First-principles data

GdCsTe2 [P63/mmc, #194]
functional: LDA
largest spin moment on one atom: 6.901 μB

C4H24Cl2N8NiO8S4 [P-1]
functional: HSE06
largest spin moment on one atom: 1.666 μB

Ba3SrCo2O9 [P-3m1], on the lattice of Ba3SrIr2O9
functional: PBEsol
largest spin moment on one atom: 1.262 μB

full-Heusler SnMnCu2, moments at tetrahedral angles
functional: HSE06
largest spin moment on one atom: 4.146 μB
measured: SnMnCu2 (Heusler, Fm-3m): ordered moment = 4.1 μB (for Mn)

C6H8Cl6Cu2N4 [P-1], -2.4% biaxial strain in the (001) plane
functional: SOGGA11
remark: not the ground state
largest spin moment on one atom: 0.537 μB

FeNaClBr3 [P1, #1]
functional: PBEsol
largest spin moment on one atom: 3.655 μB

VTe [Cmcm, #63]
functional: PBEsol+SOC
largest spin moment on one atom: 1.937 μB
largest orbital moment on one atom, in size: 0.006 μB

VMnCoS4 [Cm, #8], ↑↑↓ spin order
functional: MS-PBEl
largest spin moment on one atom: 1.371 μB

PdCoSrO6 [P-31m, #162], +1% [0001] uniaxial strain
functional: HSE06
largest spin moment on one atom: 1.097 μB

NiCr2S4 [C2/m]
functional: HSE06
remark: doubtful
largest spin moment on one atom: 2.868 μB
measured: ordered moment = 1.57 μB (for Cr, 1.8 K, powder neutron diffraction)

rutile VO2 [P42/mnm, #136]
functional: HSE06
largest spin moment on one atom: 0.892 μB

FeCuBr2I2 [P1, #1]
functional: r2SCAN+rVV10
largest spin moment on one atom: 3.727 μB

CoCu2I4 [Fmm2, #42], +2.25% biaxial strain in (001), no Poisson relaxation
functional: r2SCAN
largest spin moment on one atom: 2.410 μB
median energy of the optical transitions: 5.391 eV
energy relative to the unstrained cell: 4.317 meV/atom
mean in-plane stress, positive in tension: 1.031 GPa

FeTlAg2S4 [I-4, #82], at the lattice parameters of Ag2TlInS4
functional: HSE06
largest spin moment on one atom: 3.893 μB

Mn3GeTe4 [I-42m, #121]
functional: HSE06
remark: not the ground state
largest spin moment on one atom: 4.683 μB

C8H20AsLiO4 [C2/c, #15], at 3 GPa
functional: LC-ωPBE
largest spin moment on one atom: 0.762 μB

FeNa2Br4 [Cmmm, #65], ↑↑↓ spin order
functional: HLE17
largest spin moment on one atom: 3.548 μB

BiMnKCl6 [P312, #149], FM ordering
functional: LDA
remark: doubtful: it relaxed to a cell whose proportions differ from the given one's by over 8%
largest spin moment on one atom: 4.489 μB

MoRb2OCl5 [I4mm, #107], at the lattice parameters of K2MoOCl5
functional: HLE17
largest spin moment on one atom: 0.981 μB

C14H8Fe2N6O4S4 [P-1, #2], at 4 GPa
functional: TM
largest spin moment on one atom: 1.947 μB

CdCoF5 [Immm], spins alternating (110) planes
functional: HSE06
largest spin moment on one atom: 3.297 μB
energy relative to the ferromagnetic start: -73.49 meV per Co atom

Sm3LaN4 [Pm-3m, #221], -1.2% [110] uniaxial strain
functional: HISS
largest spin moment on one atom: 4.951 μB

Cr3Cu2SbSe8 [R-3m, #166], 120° spin structure
functional: AM05
largest spin moment on one atom: 2.907 μB
energy relative to the parallel start: 68.06 meV per Cr atom

TaFePb2O6 [Pmm2, #25], -1% [001] uniaxial strain
functional: r2SCAN+SOC
remark: not the ground state
largest spin moment on one atom: 4.123 μB
largest orbital moment on one atom, in size: 0.015 μB
measured: unstrained TaFePb2O6 (alloy, R3m): ordered moment = 3.08 μB (for Fe, 10 K, neutron powder diffraction)

TlMoOCl4 [C2, #5]
functional: rev-vdW-DF2
largest spin moment on one atom: 0.769 μB

Sn2CoMgO6 [R3, #146]
functional: r2SCAN
largest spin moment on one atom: 2.634 μB

MnFeO3 [P21/m, #11], at 4 GPa
functional: r2SCAN
largest spin moment on one atom: 3.742 μB

CoAg2Sr2O2Se2 [I4/mmm, #139]
functional: HSE06
largest spin moment on one atom: 2.644 μB
measured: ordered moment = 3.7 μB (for Co, 5 K, powder neutron diffraction)

Ni2ZnBr6 [P-31m, #162], at the lattice parameters of CdNi2Br6
functional: HLE16
largest spin moment on one atom: 1.283 μB

AmOBr, sheet
functional: HSE06
largest spin moment on one atom: 5.360 μB

FeLaO3 [R-3c, #167], parallel (FM) spin order
functional: HSE12s
largest spin moment on one atom: 4.334 μB
measured: FeLaO3 (orthorhombic perovskite, Pnma): ordered moment = 4.6 μB (for Fe)

Fe2YbGe2 [I4/mmm, #139], ferromagnetic (001) sheets with alternating magnetization
functional: HSE06
largest spin moment on one atom: 3.223 μB
energy relative to the ferromagnetic start: 36.40 meV per Fe atom